lithium niobite (LiNbO2) was studied in WC, where its lowest optical phonon at the zone centre (negative if imaginary) equals 72.22 cm⁻¹.
Re1 Te2 (space group Pa-3) was studied in rVV10, where its lowest optical phonon at the zone centre (negative if imaginary) equals 64.44 cm⁻¹.
Within LDA, Ge3 Sn1 (space group Cmcm) is found to have a lowest optical phonon at the zone centre (negative if imaginary) of 42.80 cm⁻¹.
Within LDA, AlB2-type NbB2 is found to have a lowest optical phonon at the zone centre (negative if imaginary) of 440.8 cm⁻¹.
Li3AlN2 (space group I41/amd) was studied in PET-OMat-S+D3(BJ) (machine-learned potential), where its lowest optical phonon at the zone centre (negative if imaginary) equals -234.4 cm⁻¹.
Ag1 As2 (space group Pnnm) was studied in LDA (remark: doubtful: it relaxed to a cell whose proportions differ from the given one's by over 8%), where its lowest optical phonon at the zone centre (negative if imaginary) equals 18.33 cm⁻¹.
Within PET-OMAD-S (machine-learned potential), Nb1 Se5 Ta1 (space group Pm) is found to have a lowest optical phonon at the zone centre (negative if imaginary) of 21.80 cm⁻¹.
Within GGA-PBEsol, B2 RuAl ((001)-plane biaxial strain: -2%) is found to have a lowest optical phonon at the zone centre (negative if imaginary) of 331.1 cm⁻¹.
Within LDA, KAg4In6 (space group P-6m2) is found to have a lowest optical phonon at the zone centre (negative if imaginary) of 37.63 cm⁻¹.
Within GGA-PBEsol, Ga1 In1 P2 (space group P3m1) ((0001)-plane biaxial strain: -1.6%) (remark: doubtful: the pseudopotential, basis or grid may have caused an error) is found to have a lowest optical phonon at the zone centre (negative if imaginary) of 55.83 cm⁻¹.
vacancy-ordered double perovskite Cs2SnCl6 was studied in GGA-PBE, where its lowest optical phonon at the zone centre (negative if imaginary) equals 40.95 cm⁻¹, its mean electronic relative permittivity equals 2.703, its long-wavelength refractive index (mean over directions) equals 1.644 and its birefringence (extraordinary less ordinary index) equals 0.000. In experiments on Cs2SnCl6 (Fm-3m), the refractive index is 1.672 (powder, at 589 nm, grain immersion in white light).
Hf1 S4 Ti1 (space group P-3m1) ((0001)-plane biaxial strain: +2%) was studied in PET-OMat-S+D3(BJ) (machine-learned potential), where its lowest optical phonon at the zone centre (negative if imaginary) equals -48.85 cm⁻¹.
Within GGA-PBEsol, C1 N1 Nb1 Ta1 (space group P3m1) (ε_biax = -3.6% in the (10-10) plane, all other strains zero) is found to have a lowest optical phonon at the zone centre (negative if imaginary) of 80.43 cm⁻¹.
Within SevenNet-0 (machine-learned potential), a sheet of O2 Ti1 is found to have a lowest optical phonon at the zone centre (negative if imaginary) of 72.92 cm⁻¹.
S2 W1 (space group P6_3/mmc) (ε_biax = +2% in the (0001) plane, all other strains zero) was studied in PBE+D3(BJ), where its lowest optical phonon at the zone centre (negative if imaginary) equals 26.51 cm⁻¹ and its mean electronic relative permittivity equals 11.76. In experiments on unstrained S2 W1 (3R, R3m), the electronic permittivity is 19 (in the basal plane, 298 K, derived from reflectance at 0.83 um).
Within MACE-MPA-0+D3(BJ) (machine-learned potential), Ge1 Hf1 O4 (space group P-4m2) is found to have a lowest optical phonon at the zone centre (negative if imaginary) of -56.64 cm⁻¹.
Hg1 S4 Zn3 (space group P3m1) was studied in GGA-PBEsol, where its lowest optical phonon at the zone centre (negative if imaginary) equals 30.01 cm⁻¹.
Pt2Si3 (space group P63/mmc) (-1.5% biaxial strain in the (0001) plane) was studied in GGA-PBE, where its lowest optical phonon at the zone centre (negative if imaginary) equals -25.50 cm⁻¹.
Ag2 Ge1 Hg1 S4 (space group I-4) was studied in PET-MAD-S 1.6 (machine-learned potential), where its lowest optical phonon at the zone centre (negative if imaginary) equals 22.39 cm⁻¹.
Ag1 Cl6 Cs2 Y1 (space group Fm-3m) (ε_biax = +2% in the (001) plane, all other strains zero) was studied in GGA-PBEsol, where its lowest optical phonon at the zone centre (negative if imaginary) equals 12.58 cm⁻¹, its mean electronic relative permittivity equals 3.227, its long-wavelength refractive index (mean over directions) equals 1.796 and its birefringence (extraordinary less ordinary index) equals 0.011.
Within GGA-PBEsol, Al1 As2 Ga2 P1 (space group P3m1) is found to have a lowest optical phonon at the zone centre (negative if imaginary) of 55.40 cm⁻¹.
Within MACE-MPA-0 (machine-learned potential), B1 Ge1 Mn2 (space group Pmn2_1) is found to have a lowest optical phonon at the zone centre (negative if imaginary) of 85.96 cm⁻¹.
Within LDA, C1 Ge1 Sn2 (space group Pmm2) is found to have a lowest optical phonon at the zone centre (negative if imaginary) of 86.99 cm⁻¹.
C2 In1 Nb1 (space group P6_3mc) was studied in GGA-PBEsol, where its lowest optical phonon at the zone centre (negative if imaginary) equals 57.16 cm⁻¹.